DFT results

At the HSE06 level, a neutral Sb vacancy in AuInSb [F-43m] (48-atom cell, from the pure elements) (remark: doubtful: it includes the strain energy of another functional's geometry) shows a ΔE$_f$ of -0.4 eV.
According to HISS, the (110) surface of Ba1 H4 Mg1 [Cmcm] (film 11.8 angstroms in thickness) has an E$_{vac}$ − E$_{CBM}$ of 0.7 eV.
At the SevenNet-l3i5 (machine-learned potential) level, NpS [Fm-3m] shows a speed of sound (longitudinal, polycrystalline) of 3.561 km/s, a polycrystalline transverse sound velocity of 1.796 km/s and a θ$_D$ from elastic constants of 217.0 K.
At the PBEsol level, ordered Ni$_3$Si$_{0.5}$Ge$_{0.5}$ [Fm$\bar{3}$m] shows a ΔH$_f$ of -0.4 eV atom⁻¹.
At the PBEsol level, a Pb substitutional on Sn (Pb$_{\mathrm{Sn}}$) (site 2 of 8) in C1 Si7 Sn8 [Cm] (1 of 24 replaced) shows an a-axis length of 7.197 Å, a length of lattice vector b of 4.160 Å, a unit-cell parameter c of 27.50 Å, a doped-site bond distance d$_{avg}$, averaged over the 4 nearest neighbours of 2.630 Å and a volume change per atom of 0.382 %.
According to PET-OMat-S (machine-learned potential), Co1 Fe3 Ni6 [P2$_1$/m] (remark: without LO-TO splitting) has a highest Γ-point phonon frequency of 286 cm-1.
At the PBEsol level, Sc6 Si7 W1 [C2] (intermediate defect pair) shows an energy of the pair relative to the two isolated defects of 0.055 eV.
At the HSE06 level, ordered InP$_{0.75}$Sb$_{0.25}$ [P1] shows a calculated widest band gap in the vicinity of the Fermi level of 0.323 eV and a calculated highest occupied to lowest unoccupied eigenvalue gap of 0.323 eV.
According to HSE06, the (010) surface of PbS [P21/m] (4.0 Å film) has a calculated smallest direct gap of 2.302 eV. In experiments on bulk PbS (rocksalt, Fm-3m), the smallest direct gap is 0.41 eV (300 K, direct).
At the HSE06 level, Cl substituting for O (6-fold site) in BaSr2MgSi2O8 [P-3m1] (1 in 24) shows a calculated widest band gap in the vicinity of the Fermi level of 3.278 eV, a calculated highest occupied to lowest unoccupied eigenvalue gap of 2.401 eV, a net spin magnetisation per cell of 1 μB and a highest spin magnetic moment among all atomic sites of 0.082 μB.
At the HSE06 level, a neutral missing La atom (v$_{\mathrm{La}}$) in La1 O3 Sc1 [P$\bar{6}$m2] (45-atom host supercell) shows a calculated widest band gap in the vicinity of the Fermi level of 2.801 eV, a calculated highest occupied to lowest unoccupied eigenvalue gap of 0.000 eV, a net spin magnetisation per cell of 3 μB and a highest spin magnetic moment among all atomic sites of 0.166 μB. As measured, undoped La1 O3 Sc1 (Pnma) has a band gap of 6.0 eV (onset of optical conductivity).
At the r2SCAN level, the (010) surface of Nb2Mo3Si10 [Fmmm] (8.0 Å film) shows a mean nearest-neighbour distance of 2.510 Å, a film thickness (nucleus to nucleus) of 6.285 Å and a smallest interatomic separation of 2.494 Å.
At the r2SCAN+D3(BJ)-ATM level, the (110) surface of ordered RbMg$_{0.5}$Cd$_{0.5}$F$_3$ [Fm$\bar{3}$m] (film 6.0 angstroms in thickness) shows a valence band maximum below the vacuum level of 7.2 eV.
According to r2SCAN+D3(BJ), a Se substitutional on Te (Se$_{\mathrm{Te}}$) in Ag1 Ga1 S1 Te1 [I2$_1$2$_1$2$_1$] (1 of 8 replaced) has a substitution energy E$_{sub}$ of -0.5 eV.
According to PBEsol, Hg substituting for Al in fluorite-type PtAl2 [Fm-3m] (1 in 16) has a substitution energy E$_{sub}$ of 1.6 eV.
According to PET-OMat-S (machine-learned potential), Al1 Cu2 Ni3 [P$\bar{3}$m1] has a VRH shear modulus G of 72.11 GPa, an isotropic Young's modulus in the Voigt–Reuss–Hill (VRH) scheme of 189.3 GPa, an elastic constant C$_{11}$ of 293.4 GPa, an elastic constant C$_{12}$ of 120.2 GPa, an elastic constant C$_{13}$ of 95.52 GPa and an elastic constant C$_{33}$ of 306.5 GPa.